How well do first-principles methods describe NaRhO2 (R-3m)?

Band gap. Calculations give 3.14 eV with HSE06, 1.21 eV with PBEsol, 1.73 eV with r²SCAN and 1.19 eV with PBE. Experiment gives 1.8 eV (298 K, UV-vis diffuse reflectance).

Volume. Calculations give 10.7 Å³/atom with PBEsol, 10.74 Å³/atom with r²SCAN, 11.15 Å³/atom with PBE and 11.27 Å³/atom with SevenNet-l3i5 (machine-learned potential). Measurements give 10.75 Å³/atom (diffraction).

Lattice constant c. Calculations give 15.5 Å with PBE. Experiment gives 15.527 Å (diffraction).

Lattice constant a. Calculations give 3.158 Å with PBE. Experiment gives 3.097 Å (diffraction).